Task: estimate the PET-OMAD-S (machine-learned potential) result for α-Hf (-0.75% biaxial strain in the (10-10) plane).
Answer: wavenumber of the lowest-lying optical phonon at the Brillouin zone centre (negative if imaginary) 75.83 cm-1

Measurements on CuInTe2 (I-42d) find a formation enthalpy of -107.1 kJ/mol, or -0.2775 eV/atom.
Task: estimate the PBE result for CuInTe2 (P3m1).
Answer: E_form -0.23 eV/atom

In experiments on MoSSe (Janus 2H-type monolayer, P3m1), the highest zone-centre phonon is 444 cm⁻¹ (monolayer, 10 K, Raman).
Task: estimate the MACE-MPA-0+D3(BJ) (machine-learned potential) result for bulk Janus 3R-MoSSe (-3% biaxial strain in the (0001) plane) (remark: without LO-TO splitting).
Answer: ω_max(Γ) 445 cm-1

Q: What does GFN1-xTB (tight binding) give for SnSi5Ge6 (C2) (-2% biaxial strain in the (010) plane) (remark: without LO-TO splitting)?
A: The ω_max(Γ) is 356 cm-1.

Q: What does PBE give for HfWO5 (Cc) (remark: doubtful)?
A: The electron band mass is 1.52 m_0.

Task: estimate the PBEsol result for CdPbSe2 (P3m1) (on the lattice of CdHgSe2).
Answer: wavenumber of the lowest-lying optical phonon at the Brillouin zone centre (negative if imaginary) -32.06 cm-1

Task: estimate the PW91 result for ScCu2 (I4/mmm).
Answer: average DOS within approximately ±0.2 eV of the Fermi level 0.380 states/eV per atom and average Fermi velocity 5.060 10⁵ m/s

Q: What does PBE+D2 give for Co6GeSi5 (Pmm2)?
A: The average DOS within approximately ±0.4 eV of the Fermi level is 0.673 states/eV per atom, the spin polarisation in the vicinity of the Fermi level is -6.56 % and the maximum spin magnetic moment on a single atom is 0.454 μB.

Task: estimate the SevenNet-0+D3(BJ) (machine-learned potential) result for CsRbSn2Cl6 (P4/mmm) (at 1 GPa).
Answer: cell volume per atom 32.7 Å³/atom

Task: estimate the CHGNet 0.3.0 (machine-learned potential) result for TaWO5 (Amm2).
Answer: cell volume per atom 14.2 Å³/atom

Task: estimate the LDA result for Cd8Se3Te5 (Pm) (Pm order with 54% unlike pairs).
Answer: relative energy vs. the Pm ordering with 46% heteroatomic pairs -2.202 meV/atom

Task: estimate the PBEsol result for HfZr2Ti3N6 (Cm) (-3% biaxial strain in the (001) plane).
Answer: cell volume per atom 10.1 Å³/atom